Crystal	Symmetry	Theory	Theoretical band gap [eV]	experimental value
ordered Cd0.25Zn0.75S	P-43m	r2SCAN+rVV10	2.28	Cd0.25Zn0.75S (alloy, P63mc): band gap 3.2 eV (film, optical absorption)
B2 YIn	Pm-3m	DFT-r2SCAN	0.00	-
Mg32C15P	Im-3m	r2SCANh	0.00	-
Cs2Gd2Sb2Se9	C2/m	r2SCAN+rVV10	1.15	-